Computed values

SrYGaO4 in I4mm
functional: GGA-PBE
orientationally averaged effective hole mass (harmonic average): 1.587 m_0

monoclinic ordered Sn0.25Si0.75O2 in C2/m, no. 12, -1% biaxial strain in the (010) plane
functional: HSE06@PBE
computed band-gap energy: 5.49 eV

wurtzite InSb
functional: GGA-PBEsol
remark: doubtful
C44: 16.12 GPa
ν (Hill average): 0.308
Vickers hardness (empirical model): 2.841 GPa
aggregate compressional wave velocity VP: 3.457 km/s
transverse sound velocity vt of the polycrystalline aggregate: 1.821 km/s
θD from elastic constants: 186.0 K
experiment: InSb (F-43m): Poisson's ratio = 0.298 (isotropic average of measured elastic constants), longitudinal speed of sound = 3.66 km/s (298 K), transverse speed of sound = 1.91 km/s (293 K); InSb (sphalerite, F-43m): Vickers hardness = 220 kgf/mm² (square pyramid, H50); InSb (zincblende, F-43m): Debye temperature = 203 K (300 K)

cubic Li3SrAlTe4 in P-43m, no. 215, -1% biaxial strain in the (001) plane
functional: GGA-PBEsol
computed band-gap energy: 1.33 eV